Simulation summary

trigonal intermetallic Mg6Ir2Rh (space group P-3m1) by r²SCAN → mean atomic volume 16.3 A^3/atom
tetragonal copper zinc iodide Cu2ZnI4 (space group P-42m) by r²SCAN → mean atomic volume 31.2 A^3/atom
rhombohedral intermetallic Au2CuSn (space group R3m), -0.5% (10-10) biaxial strain by r²SCAN → mean atomic volume 18.9 A^3/atom
triclinic Ge3S4Se4Si (space group P1) by HSE → mean atomic volume 26.2 A^3/atom
orthorhombic BaH4N4Sr3 (space group Imm2) by MS-PBEl → mean atomic volume 16.4 A^3/atom
c-boron arsenide, uniaxial strain ε = -1% along [001] by r²SCAN → mean atomic volume 13.6 A^3/atom; vs lab value: unstrained BAs (F-43m): volume 13.63 Å³/atom (diffraction)
monoclinic Al4N3P (space group Pm) by PET-OMAD-S (machine-learned potential) → mean atomic volume 12.5 A^3/atom
monoclinic As2Be2BiGe2P (space group C2) by PBEsol+D3(BJ) → mean atomic volume 20.1 A^3/atom
MgZnAl (space group Imma) by HISS → mean atomic volume 17.7 A^3/atom
trigonal SSeZr (space group P3m1) by rev-vdW-DF2 → mean atomic volume 23.9 A^3/atom
monoclinic barium strontium calcium oxide BaSr3CaO5 (space group Cm) by GGA-PBEsol → mean atomic volume 16.9 A^3/atom
TaMoIr10 (space group C2/m) by r²SCAN → mean atomic volume 14.5 A^3/atom
GaAl2As3 (space group I-4m2), -1.2% biaxial strain in the (110) plane by LDA → mean atomic volume 22.1 A^3/atom
chalcopyrite LiInS2 (space group I-42d) by r²SCAN → mean atomic volume 22.8 A^3/atom; vs lab value: LiInS2 (Pna21): volume 22.43 Å³/atom (diffraction)
rhombohedral beryllium cadmium selenide BeCd3Se4 (space group R3m) by HSE → mean atomic volume 25.9 A^3/atom
Sr2Ag2PAs (space group P-6m2), at 4 GPa by r2SCAN+D4 → mean atomic volume 22.4 A^3/atom
tetragonal intermetallic CaAuZn3 (space group I4mm) by HSE → mean atomic volume 19.9 A^3/atom
monoclinic intermetallic NbW4Mo (space group C2/m), uniaxial strain ε = -3% along [010] by r²SCAN → mean atomic volume 16.0 A^3/atom
trigonal scandium carbide Sc3C2 (space group P-3m1), at 5 GPa by GGA-PBEsol → mean atomic volume 15.0 A^3/atom
cubic intermetallic ZrZn7 (space group Fm-3m) by HSEsol → mean atomic volume 15.9 A^3/atom
cubic intermetallic Sc4FeRu3 (space group Im-3m) by GGA-PBEsol → mean atomic volume 15.7 A^3/atom
Cs2OsO2F4 (space group C2/m), -1.2% uniaxial strain along [001] by SevenNet-l3i5 (machine-learned potential) → mean atomic volume 19.9 A^3/atom
Cd2Ge2P3As (space group C2) by HISS → mean atomic volume 22.7 A^3/atom
Li2NaZnF6 (space group I4/m) by HSE → mean atomic volume 12.3 A^3/atom
cubic intermetallic NbV2 (space group Fd-3m) by r²SCAN → mean atomic volume 15.1 A^3/atom
C49 zirconium disilicide by r²SCAN → mean atomic volume 16.8 A^3/atom; vs lab value: volume 16.79 Å³/atom (diffraction)
HfZr3Mo4N4 (space group I4mm) by r²SCAN → mean atomic volume 13.4 A^3/atom
orthorhombic B4Ba2CoIr2Rh (space group C222) by r²SCAN → mean atomic volume 17.1 A^3/atom
Ga3AlN2P2 (space group P3m1) by GGA-PBEsol → mean atomic volume 15.5 A^3/atom
trigonal intermetallic BaMgCu2Al2 (space group P-3m1) by LDA → mean atomic volume 20.4 A^3/atom
tetragonal intermetallic ScRuGa5 (space group P4/mmm) by HSE → mean atomic volume 17.0 A^3/atom
monoclinic Na2SbScSe4 (space group P2/m) by LDA → mean atomic volume 23.0 A^3/atom